DFT results

Zr2TiS4Se2 (space group P3m1), uniaxial strain ∥ [11-20]: +2% by N12-SX => computed direct band gap 0.727 eV
Ga4TeSe3 (space group P6_3mc) by HSE06@PBE => computed direct band gap 1.090 eV
C4H4TlI3N2 (space group P-1), at a pressure of 2 GPa by HSEsol => computed direct band gap 2.483 eV
Pb2CN2Cl2 (space group C2/m) by HLE17 => computed direct band gap 3.439 eV
AlGaNb2O8 (space group Cm), uniaxial strain ∥ [001]: -0.5% by TASK => computed direct band gap 4.755 eV
CS2 (space group Pa-3) by HISS => computed direct band gap 4.531 eV, mh* (harmonic average over directions) 1.484 m₀
Ca2Sn3O8 (space group C2/m) by r2SCAN-L => computed direct band gap 3.050 eV
BaSe2S (space group P-42_1m) by DFT-HSE06 => computed direct band gap 2.065 eV
GaAl4As4Sb (space group Imm2), -1.5% biaxial strain parallel to (001) by DFT-HSE06 => computed direct band gap 1.665 eV, energy difference ΔE with respect to the unstrained lattice 4.005 meV atom⁻¹, average in-plane normal stress (+ tensile, − compressive) -1.669 GPa
rhombohedral LaAlO3 (space group R-3c), applied [1-100]–[11-20] shear of +3.6% by DFT-HSE06 => computed direct band gap 5.184 eV, energy difference ΔE with respect to the unstrained lattice 4.806 meV atom⁻¹, stress in shear 4.376 GPa [experiment: unstrained LaAlO3 (R-3c): band gap = 5.6 eV (single crystal, optical measurement)]
Pb5MgSe3Te3 (space group P3m1), -3% biaxial strain parallel to (11-20) by DFT (LDA) => computed direct band gap 0.500 eV
ScIn2Al2N5 (space group R3m) by DFT-HSE06 => computed direct band gap 1.431 eV